| crystal | symmetry | case | functional | result |
|---|---|---|---|---|
| LiRhSe2 | P-3m1 | - | the study of doping limits (r²SCAN, against HSE06's band edges) | lowest Fermi level attainable by p-type doping, referenced to the VBM -0.68 eV; n-type doping limit (E_CBM − EF) 0.41 eV |
| hole in zircon-type HfSiO4 under strains of −1% and +1% | - | - | Our DFT code (PBEsol with a tuned U) | energy gain upon self-trapping 0.341 eV; hopping activation energy Ea 0.403 eV |
| Ba dopant in GaN | - | - | VASP (PBE+U) | defect level position above Ev 1.216 eV; peak temperature in the DLTS spectrum 579 K; emission energy 1.60 eV; rate coefficient for radiative electron capture 0.0803 10⁻¹³ cm³/s |
| WS2:Nb ([Nb] = 10^20.45 cm⁻³, growth temperature 1100 °C, anion share 0.8) | - | - | VASP (PBEsol with hybrid band edges) | decimal logarithm of the hole number density per cubic centimetre 20.45; solute supersaturation Δμ -0.0369 eV |
| hexagonal NeWS2 | #187 | - | r²SCAN+D4 | atomic volume 19 Å3/atom |
| Nb3NiSi3 | Immm | interstitial He | PBEsol | He–host binding energy for a single guest atom -2.16 eV; volume occupied by a single inserted He atom 3.9 Å3; change in total magnetic moment of the cell on adding one He atom 0.00 μ_B |
| Cd3SiO5 | P4/nmm | - | HSE06 | calculated band gap 2.5 eV |
| Si: the Si(001) surface with 1 Cl and 2 Ge added, structure a812ce | - | - | Our DFT code (PBEsol) | ΔE vs. initial structure -1.01 eV |
| half-Heusler LiMgAs | - | - | r²SCAN+rVV10 | total magnetic moment per atom 0.0 μB per atom |
| YBiO2Br2 | P21/m | - | r²SCAN | atomic volume 22 Å3/atom |
| trigonal GaAlPSe | #164 | - | optB86b-vdW | enthalpy of formation -0.6 eV atom⁻¹ |
| orthorhombic TaSBr | #44 | - | PBEsol | atomic volume 22 Å3/atom |
| rhombohedral MgCN2 (magnesium carbodiimide) | #166 | - | a hybrid's calculation of manganese's light (HSE06 ΔSCF on r²SCAN+U's structure, scaled to measurement) | Mn²⁺ emission energy 1.70 eV |
| tetragonal LaScPt | #139 | - | r²SCAN | atomic volume 25 Å3/atom |
| AgBe71 | P-62m | - | r²SCAN | atomic volume 8 Å3/atom |
| rhombohedral Pa3O4N2Cl | #166 | - | PBE | D_calc 9.11 g/cm^3; ΔE vs. competing phases -67 meV/atom; cohesive energy Ec 7.38 eV atom⁻¹ |